{"formula": "Ba2AlTaO6", "sg": "P4/mmm", "case": "-1% biaxial strain in the (001) plane", "xc": "HSE06@PBE", "calculated lowest direct band-gap energy E_dir [eV]": 3.211}
{"formula": "AlCl₃", "case": "isolated sheet, -2% in-plane biaxial strain", "xc": "HSE06@PBE", "calculated lowest direct band-gap energy E_dir [eV]": 7.123}
{"formula": "SrCaRu₂O₆", "sg": "Imm2", "case": "-1% uniaxial strain parallel to [100]", "xc": "DFT-PBEsol", "distance from O to its farthest first-shell neighbor [Å]": 2.000, "mean transverse normal strain [%]": 0.305}
{"formula": "PbGeAs₂", "sg": "R3m", "xc": "optB86b-vdW", "average DOS within approximately ±0.2 eV of the Fermi level [states/eV per atom]": 0.170, "average band velocity magnitude at EF [10⁵ m/s]": 3.545}
{"formula": "GaB2P3", "sg": "P3m1", "xc": "PET-MAD-S 1.6 (machine-learned potential)", "remark": "without LO-TO splitting", "highest optical phonon frequency at Γ [cm⁻¹]": 758}
{"formula": "SnAl₂", "sg": "Immm", "xc": "DFT-PBE", "V/N [Å³/atom]": 20.8}
{"formula": "WMoS2Te2", "sg": "P-6m2", "xc": "PBE+D3(BJ)", "remark": "without LO-TO splitting", "highest optical phonon frequency at Γ [cm⁻¹]": 432}
{"formula": "TaNb₂N₃", "sg": "Amm2", "case": "+3% uniaxial strain parallel to [010]", "xc": "DFT-PBE", "average DOS within approximately ±0.2 eV of the Fermi level [states/eV per atom]": 0.080}
{"formula": "Mg₄Zn₃O₇", "sg": "R3m", "case": "-0.5% equibiaxial strain in (0001)", "xc": "DFT-PBEsol", "V/N [Å³/atom]": 9.4}
{"formula": "CaCdCo₅Zn₅", "sg": "P3m1", "xc": "DFT-PBEsol", "net magnetic moment μ [Bohr magnetons per atom]": 0.52}
{"formula": "Ga₅AlP₆", "sg": "C222", "case": "-1.2% equibiaxial strain in (001)", "xc": "DFT-PBEsol", "hole effective mass (harmonic mean over directions) [m_e]": 0.236, "energy relative to the unstrained structure [meV atom⁻¹]": 2.576, "⟨σ∥⟩ (tension positive) [GPa]": -1.727}
{"formula": "In3P2As", "sg": "C222", "xc": "PET-MAD-S 1.6 (machine-learned potential)", "B0 [GPa]": 61}
{"formula": "AgH4SbO4", "sg": "P2/m", "xc": "PBE+D3(BJ)", "me* [m_e]": 0.59}
{"formula": "cubic BaZrO3", "sg": "Pm-3m", "xc": "DFT-PBEsol", "remark": "without LO-TO splitting", "highest optical phonon frequency at Γ [cm⁻¹]": 500, "measured": "highest zone-centre phonon = 516 cm⁻¹ (cubic perovskite, single crystal, infrared reflectivity with Kramers-Kronig analysis)"}
{"formula": "C", "sg": "Fd-3m", "xc": "DFT-PBEsol", "calculated VBM–CBM gap [eV]": 4.03, "measured": "band gap = 5.6 eV (diamond, 300 K)"}
{"formula": "PbBr₂", "case": "isolated sheet", "xc": "DFT-r2SCAN", "remark": "without LO-TO splitting", "highest optical phonon frequency at Γ [cm⁻¹]": 142}
{"formula": "NaCl-type BaSe", "xc": "HSE06@PBE", "calculated lowest direct band-gap energy E_dir [eV]": 3.074, "measured": "smallest direct gap = 3.66 eV (NaCl structure, 2 K, at X)"}
{"formula": "Ge2SbGaTe5", "sg": "P3m1", "case": "-1% biaxial strain in the (0001) plane", "xc": "rev-vdW-DF2", "average DOS within approximately ±0.2 eV of the Fermi level [states/eV per atom]": 0.320, "energy relative to the unstrained structure [meV atom⁻¹]": 1.480, "⟨σ∥⟩ (tension positive) [GPa]": -0.695}
{"formula": "Cd", "sg": "R-3m", "xc": "DFT-PBE", "remark": "doubtful", "lattice parameter a [Å]": 4.854}
{"formula": "Zn₂MgWO₆", "sg": "I4/m", "xc": "LDA+U", "V/N [Å³/atom]": 10.4}
{"formula": "BaSrRu2O6", "sg": "Imm2", "case": "-0.5% biaxial strain in the (001) plane", "xc": "DFT-PBE", "V/N [Å³/atom]": 12.8}
{"formula": "tetragonal PbTiO₃", "sg": "P4mm", "xc": "DFT-PBEsol", "lowest zone-centre optic mode frequency (negative when imaginary) [cm⁻¹]": 89.34, "mean electronic dielectric constant ε∞": 7.193, "n_avg (long-wavelength limit, mean over directions)": 2.682, "measured": "electronic permittivity = 7 (300 K), refractive index = 2.75 (tetragonal, at 589 nm)"}
{"formula": "GeSi₃", "sg": "P3m1", "case": "+3% equibiaxial strain in (0001)", "xc": "GFN1-xTB (tight binding)", "lowest zone-centre optic mode frequency (negative when imaginary) [cm⁻¹]": 78.53}
{"formula": "Na₂V₉O₁₉", "sg": "C2/m", "xc": "PBE+U", "net magnetic moment μ [Bohr magnetons per atom]": 0.30}
{"formula": "Sc₂AlBiO₆", "sg": "R3", "xc": "HSEsol", "calculated lowest direct band-gap energy E_dir [eV]": 3.898}
{"formula": "Eu₆FeNiTl", "sg": "Immm", "xc": "PBE+U", "largest on-site spin moment [μ_B]": 6.850}
{"formula": "Rb2KCrF6", "sg": "Fm-3m", "xc": "CHGNet 0.3.0 (machine-learned potential)", "V/N [Å³/atom]": 18.1, "measured": "volume = 17.14 Å³/atom (diffraction)"}
{"formula": "SnSi₇C₈", "sg": "P3m1", "case": "-1% uniaxial strain parallel to [0001]", "xc": "GFN1-xTB (tight binding)", "V/N [Å³/atom]": 11.4}
{"formula": "Heusler VFe₂Al", "xc": "DFT-PBE", "Hill-averaged shear modulus GH [GPa]": 138.2, "aggregate Young's modulus Y (VRH) [GPa]": 342.6, "elastic stiffness constant C11 [GPa]": 408.8, "elastic stiffness constant C12 [GPa]": 124.5, "elastic stiffness constant C44 [GPa]": 135.6, "polycrystalline Poisson's ratio ν (Hill average)": 0.240}
{"formula": "cubic HgTe", "sg": "F-43m", "case": "+0.8% uniaxial strain parallel to [110]", "xc": "DFT-PBE", "V/N [Å³/atom]": 37.0, "measured": "unstrained HgTe (F-43m): volume = 33.85 Å³/atom (diffraction)"}
{"formula": "Ge₃Si", "sg": "P-6m2", "xc": "DFT-PBE", "remark": "without LO-TO splitting", "highest optical phonon frequency at Γ [cm⁻¹]": 441}
{"formula": "GaYO₃", "sg": "R-3c", "xc": "MACE-MPA-0 (machine-learned potential)", "formation energy from the elements [eV per atom]": -2.79}